Simulation summary

ScIrGa₄Al in P4/mmm, tetragonal / DFT (r2SCAN) / shear modulus of elasticity 51.0 GPa / tensile modulus 132 GPa / Poisson ratio 0.30 / mass density 7.59 g/cc / K 110 GPa / universal elastic anisotropy index 0.52
Li2MnO2 in P-3m1 / r²SCAN+U / principal component of the electric field gradient at the lithium site 0.072 ×10²¹ V/m² / asymmetry parameter η of the Li EFG tensor 0.04 / magnitude of C_Q(Li) 0.069 MHz / frequency of the uppermost Li NQR line 0.035 MHz / principal component of the electric field gradient at the manganese site -0.29 ×10²¹ V/m² / asymmetry parameter η of the Mn EFG tensor 0.33
CsSbPoO₆ in Imma, orthorhombic / DFT (r2SCAN) / Cs 5p orbital occupancy per atom 6.0 / barycentre of the filled part of the Cs 5p band referenced to the valence band edge E_v -5.61 eV / Sb 5s orbital occupancy per atom 0.6 / barycentre of the filled part of the Sb 5s band referenced to the valence band edge E_v -7.92 eV / Sb 5p orbital occupancy per atom 1.1 / barycentre of the filled part of the Sb 5p band referenced to the valence band edge E_v -4.55 eV
KInBrCl in P4mm, tetragonal / r²SCAN+rVV10 / principal component of the electric field gradient at the potassium site -0.46 ×10²¹ V/m² / asymmetry parameter η of the K EFG tensor 0.00 / magnitude of C_Q(K) 0.667 MHz / frequency of the uppermost K NQR line 0.333 MHz / principal component of the electric field gradient at the indium site -2.63 ×10²¹ V/m² / asymmetry parameter η of the In EFG tensor 0.00
MnCu₅Al₆ in Immm, orthorhombic / DFT (r2SCAN) / net magnetic moment μ 0.18 μB per atom
Ir₂Si in Fm3̄m, cubic / DFT (r2SCAN) / ħω_p (intraband, unscreened) 9.16 eV / energy of the lowest-lying plasmon 3.85 eV / transparency window width above the plasmon energy 0.00 eV / LSPR quality factor −ε′/ε″ (λ = 633 nm) 1.5 / solar absorptance of an opaque sample 20 % / light transmittance τ_v of a 10 nm layer 40 %
CaLaYAg in P4mm, tetragonal / DFT (r2SCAN) / La 5d orbital occupancy per atom 2.5 / La 5d-band center vs. E_F (occupied states) -0.86 eV / La 4f orbital occupancy per atom 0.1 / La 4f-band center vs. E_F (occupied states) -0.61 eV / Y 4d orbital occupancy per atom 2.1 / Y 4d-band center vs. E_F (occupied states) -1.23 eV
Ni₂In₃ in P3̄m1, trigonal / DFT (r2SCAN) / cell volume per atom 17.6 Å^3/atom; vs experiment: volume 17.65 Å³/atom (diffraction)
BaCo₂Sn₂O₇ in C2/m, monoclinic / r²SCAN+U / ∂E_g/∂p 38.5 meV/GPa / calculated slope of E_g versus the natural logarithm of volume -6.17 eV / calculated direct band gap deformation potential ∂E_g,dir/∂ln V -6.17 eV / d ln M/d ln V 0.10 / K 160 GPa
CsRb2I3 in P-3m1 / r²SCAN+rVV10 / ab-plane hole mass 2.6 m_0 / hole eff. mass (c direction) 3.0 m_0
FeAlIrO₆ in P3̄1c, trigonal / r²SCAN+U / cell volume per atom 10.0 Å^3/atom
Sc₄Mg₃Co₂ in P2/m, monoclinic / DFT (r2SCAN) / elastic tensor component C11 76.0 GPa / elastic tensor component C12 38.2 GPa / elastic tensor component C13 44.3 GPa / elastic tensor component C22 92.8 GPa / elastic tensor component C23 40.0 GPa / elastic tensor component C33 78.7 GPa